Formula  Space group  System  experimental value  Theory  Remark  Result
Sc2O2Te  I4/mmm  -  -  RPBE  -  volume per atom 17.0 Å³/atom
NaHZnP2O7  P-1  -1.5% uniaxial strain along [100]  unstrained NaHZnP2O7 (P-1): volume = 10.75 Å³/atom (diffraction)  SevenNet-l3i5 (machine-learned potential)  -  volume per atom 11.3 Å³/atom
half-Heusler TiCoSb  -  P = 4 GPa  -  r²SCAN+rVV10  -  calculated bandgap 1.22 eV
rock-salt SnTe  Fm-3m  on the lattice of BiTe  unstrained SnTe (NaCl type, Fm-3m): band gap = 0.18 eV (300 K)  WC  -  calculated bandgap 0.00 eV
SnSeTe  -  free-standing 2D crystal  -  LDA (VWN)  -  average DOS within approximately ±0.2 eV of the Fermi level 0.424 states/eV per atom
KMgScN2  P-4m2  -  -  PBE+rVV10L  without LO-TO splitting  highest Γ-point phonon frequency 494 cm⁻¹
NbVN2  P-6  -3% biaxial strain in the (0001) plane  -  r2SCAN  -  volume per atom 9.2 Å³/atom
MgSnO2  P4mm  -  -  HSE06@PBE  -  calculated smallest valence-to-conduction band gap at the same k-point 2.779 eV
Nb5C2Ge2Sn  R3m  -  -  PBEsol  -  volume per atom 17.4 Å³/atom
Ni2Cu3Al  Pm  -  -  PBE  -  average DOS within approximately ±0.4 eV of the Fermi level 0.749 states/eV per atom; spin polarization ratio near the Fermi energy -26.07 %; largest single-site spin moment (m_max) 0.381 μ_B
GaAlO3  R3c  -  -  PBEsol  -  volume per atom 9.1 Å³/atom
GeSe  P63/mmc  -  GeSe (Pnma): formation enthalpy = -50.3 kJ/mol, or -0.261 eV/atom (298.15 K, fluorine combustion calorimetry)  vdW-DF-cx  -  E_form -0.23 eV/atom
BaSrNiAsO6  F-43m  -  -  PBEsol  doubtful  average DOS within approximately ±0.2 eV of the Fermi level 0.374 states/eV per atom
Pb3S2Te  I4/mmm  -1.5% uniaxial strain along [001], other dimensions held  -  PET-OMat-S (machine-learned potential)  -  strain energy Es 2.510 meV/atom; σ_uniaxial (tensile > 0) -1.831 GPa
ZnGa2Se4  Ama2  (001) biaxial strain, ε = +1%  unstrained ZnGa2Se4 (defective stannite, I-42m): band gap = 2.44 eV (single crystal, 0 K, temperature-dependent optical absorption)  HSE06@PBE  -  calculated smallest valence-to-conduction band gap at the same k-point 1.668 eV
FeNiB2  Amm2  -  -  PBE  -  net spin moment 0.30 Bohr magnetons per atom
BaSrHf2O6  P4/mmm  -  -  r2SCAN  -  volume per atom 14.3 Å³/atom
L10 NiPd  P4/mmm  +1.2% shear strain between [100] and [001]  -  PBE  -  net spin moment 0.52 Bohr magnetons per atom
rock salt YN  -  -  smallest direct gap = 1.45 eV (powder, optical absorption edge)  GW (G₀W₀@PBE)  -  calculated smallest valence-to-conduction band gap at the same k-point 1.131 eV
La2Lu2N3F3  Pm  -  -  HSEsol  -  calculated bandgap 2.15 eV
Mg6CdZnSe8  Cmmm  -  -  MACE-MPA-0 (machine-learned potential)  -  bulk modulus B 62 GPa
BiIn3Se2Te4  Cm  -  -  PBE+D3(BJ)  -  E_form -0.31 eV/atom
W  Im-3m  -  shear modulus = 161 GPa (polycrystal, 293 K), Young's modulus = 400 GPa (wire), C11 = 523.3 GPa (single crystal, 300 K, adiabatic), C12 = 207 GPa (single crystal)  r²SCAN+rVV10  -  average DOS within approximately ±0.2 eV of the Fermi level 0.390 states/eV per atom; average vF 8.632 10⁵ m/s; Hill-averaged shear modulus GH 164.2 GPa; modulus of elasticity (Hill average) 421.8 GPa; elastic constant C11 562.1 GPa; elastic constant C12 209.3 GPa
CrNbO4  I-4m2  (001) biaxial strain, ε = +1%  -  PET-OMat-S (machine-learned potential)  -  volume per atom 12.8 Å³/atom